Calculated properties

Cu2 O3 V1 in P1 by r²SCAN+U => density 5.60 g/cm3, energy above the lowest-energy combination of other phases 34 meV/atom
Ta2 Te5 in C2/m by r²SCAN+rVV10 => V/N 28.1 Å³ per atom
CaMgTe2 in R-3m by r2SCAN => density 4.52 g/cm3, E_coh per atom 3.52 eV per atom
Hf1 O6 Pd2 in Pnnm by r2SCAN => formation energy from the elements -1.51 eV per atom
Gd1 O9 Ta3 in P2₁/m by r2SCAN => energy gain ΔE of the spin-spiral (SS) state vs. the lowest collinear state 0.0 meV per magnetic atom, angular deviation δθ from collinearity for the nearest twisted spin pair in the magnetic spiral 0.00 deg, twist rate of the spin spiral 0 ° per nm
Cd1 Pt4 Th5 in P4/mbm by r2SCAN => net spin moment 0.00 μB per atom
O6 Ti1 Zr2 in P2/c by r2SCAN => formation energy from the elements -3.60 eV per atom
Gd1 N4 Nb1 Si1 in Pnma by r2SCAN => formation energy from the elements -1.33 eV per atom
Cu3 Ga1 O6 in C2/m by r²SCAN+rVV10 => formation energy from the elements -0.96 eV per atom
Au3 P3 Ru1 in P-1 by r²SCAN+rVV10 => formation energy from the elements -0.23 eV per atom
Co1 Lu1 in Pm-3m by r2SCAN => maximum local magnetic moment 1.32 μB, net magnetization 0.00 T, magnitude of the spin polarization at the Fermi level 0.00 %, lowest energy among non-FM spin configurations, referenced to FM -50 meV per magnetic atom
In1 Pt1 Y1 in Pnma by r2SCAN => V/N 21.8 Å³ per atom
Bi2 Cd2 Ga2 In2 Mn3 Te8 in Pmm2 by HSE06 => theoretical band-gap energy 0.79 eV
Mn3 Si1 in Pm-3n by OFR2 => V/N 10.9 Å³ per atom [observed: Mn3 Si1 (Fm-3m): volume 11.71 Å³/atom (diffraction)]
Fe1 Na1 S5 Sc2 Tl1 in P3m1 by r2SCAN => V/N 21.2 Å³ per atom
CsMg(BF4)3 in R-3, (2-1-13) surface by r2SCAN (remark: perhaps lowered by a distortion) => surface energy γ 0.19 J m-2
(312) Lu1 Ru4 Sn2 V1 surface in P4/mmm by r2SCAN => WF 4.01 eV
Ni1 S5 Si2 in C2/m by r²SCAN+rVV10 => maximum local magnetic moment 1.43 μB, net magnetization 0.00 T, lowest energy among non-FM spin configurations, referenced to FM -2 meV per magnetic atom
C1 Ga2 Mn2 in P6₃/mmc by r2SCAN (remark: the magnetic order is undecided) => maximum local magnetic moment 2.35 μB, net magnetization 0.85 T, magnitude of the spin polarization at the Fermi level 20 %, lowest energy among non-FM spin configurations, referenced to FM 2 meV per magnetic atom
Au1 O2 Ru1 in P-42₁m by r2SCAN => V/N 12.6 Å³ per atom
Cu1 Nb1 O4 in C2/m by r2SCAN => V/N 11.8 Å³ per atom
Ca7B2 in P4/mmm by r2SCAN => density 1.61 g/cm3, energy above the lowest-energy combination of other phases 18 meV/atom, E_coh per atom 3.11 eV per atom, DOS(E_F) 0.89 per eV per atom
Cs3SI in Cmcm, (130) surface by r2SCAN => surface energy γ 0.12 J m-2
Co3 Ga3 Mn2 in Fmmm by r2SCAN => density 8.01 g/cm3, E_coh per atom 3.81 eV per atom, DOS(E_F) 0.448 per eV per atom